Computed values

According to HSE06, Zn2AuCu (P4/mmm) (on the lattice of Pt2AuCu) has a density of states within about 0.2 eV of the Fermi level of 0.252 states/eV per atom and a mean Fermi velocity of 11.29 10⁵ m/s.
At the AM05 level, MgCu2Sn2 (C2/m) (remark: without LO-TO splitting) shows a top optical phonon of 234 cm⁻¹.
According to HSE06, MgNbPt2 (P4/mmm) has a lowest optical phonon at the zone centre (negative if imaginary) of 90.04 cm⁻¹.
According to SOGGA, Cs2CdCl2Br2 (I4/mmm) has a static permittivity of 8.
At the vdW-DF-cx level, IrPtSi2 (Pmc21) shows a volume of 15 Å³ per atom.
At the GLLB-SC level, BaSe3 (P-421m) (at 1.5 GPa) shows a calculated band gap of 2.1 eV. When BaSe3 (P-421m) at ambient pressure is measured, the band gap is 1.6 eV (powder, optical absorption edge).
At the rSCAN level, titanium orthosilicate (TiSiO4) (I-4) (remark: doubtful) shows a mean electron mass of 3.96 electron masses.
According to r²SCAN+D3(BJ), CaHOF (Pmn21) has a static permittivity of 7.
According to HSE06, ZrAl (Pnma) has a volume of 19 Å³ per atom.
According to HSE06, RbLiZnS2 (C2/c) has a calculated band gap of 3.8 eV.
According to r2SCAN, Nb4TiN5 (Amm2) has a density of states within about 0.2 eV of the Fermi level of 0.392 states/eV per atom.
At the PET-OMAD-S (machine-learned potential) level, lead metastannate (PbSnO3) (R-3) (on the lattice of CdSnO3) (remark: without LO-TO splitting) shows a top optical phonon of 645 cm⁻¹.